Computed values

[PET-OMAD-S (machine-learned potential)] tetragonal Sn2Zn4Cd3Mg3 (I4/mmm): enthalpy of formation = -0.03 eV atom⁻¹
[rev-vdW-DF2] tetragonal CaC2 (P42/mnm): enthalpy of formation = -0.05 eV atom⁻¹ [experiment: CaC2 (C11, I4/mmm): formation enthalpy = -59.8 kJ/mol (298 K)]
[HSE06] tetragonal SnAlAgS4 (I-4): enthalpy of formation = -0.69 eV atom⁻¹
[HSE06] tetragonal RuTi2Hf (P4/mmm) (remark: doubtful: it includes the strain energy of another functional's geometry): enthalpy of formation = -0.41 eV atom⁻¹
[LDA] Ca6MgCd3InGa (I4mm): enthalpy of formation = -0.40 eV atom⁻¹
[MACE-MPA-0+D3(BJ) (machine-learned potential)] ZnAl2S4 (R-3m): enthalpy of formation = -1.00 eV atom⁻¹
[PBEsol] monoclinic HfSn2SiO8 (C2/m): enthalpy of formation = -2.42 eV atom⁻¹
[HSE06] monoclinic AlGa4InNSb5 (Cm) (remark: doubtful: it includes the strain energy of another functional's geometry): enthalpy of formation = -0.10 eV atom⁻¹
[AM05] monoclinic Pd8Mo3Nb (C2/m): enthalpy of formation = -0.22 eV atom⁻¹
[r2SCAN] monoclinic CaH4O2Br2 (C2/m): enthalpy of formation = -1.53 eV atom⁻¹
[SevenNet-l3i5 (machine-learned potential)] BeMn4Se2Te3 (Cm) (remark: not the ground state): enthalpy of formation = -0.27 eV atom⁻¹
[PBEsol] Cs2KRhF6 (Fm-3m): enthalpy of formation = -2.40 eV atom⁻¹
[HSE06] tetragonal SnLa4SeS2 (I-4m2): enthalpy of formation = -1.94 eV atom⁻¹
[HSE06] hexagonal Nb5TaN6 (P-62m): enthalpy of formation = -1.26 eV atom⁻¹
[PET-OMAD-S (machine-learned potential)] CsKRb2Te2 (P-3m1): enthalpy of formation = -0.96 eV atom⁻¹
[PBEsol] monoclinic Zn2Sn3SeSTe3 (Cm): enthalpy of formation = -0.30 eV atom⁻¹
[RPA@r²SCAN] monoclinic HfNi (P21/m) (remark: doubtful: it includes the strain energy of another functional's geometry): enthalpy of formation = -0.45 eV atom⁻¹ [experiment: HfNi (Cmcm): formation enthalpy = -96.7 kJ/mol (by direct synthesis calorimetry)]
[r²SCAN+SOC] tetragonal ordered Ga0.2Al0.8N (I-4) (remark: doubtful: it includes the strain energy of another functional's geometry): enthalpy of formation = -1.41 eV atom⁻¹
[rVV10] monoclinic V2MgBr6 (C2/m) (remark: not the ground state): enthalpy of formation = -1.32 eV atom⁻¹
[LDA] rhombohedral Al2In3As4Sb (R3m) (remark: doubtful: it includes the strain energy of another functional's geometry): enthalpy of formation = -0.22 eV atom⁻¹
[r2SCAN] GaPV2O8 (C2/m): enthalpy of formation = -2.14 eV atom⁻¹
[r²SCAN+SOC] tetragonal AlCsF4 (P4/mmm): enthalpy of formation = -3.65 eV atom⁻¹
[HSE06] SrZn2O3 (Cmmm): enthalpy of formation = -1.72 eV atom⁻¹
[TM] tetragonal Au2CuAsTe4 (I-42m): enthalpy of formation = 0.16 eV atom⁻¹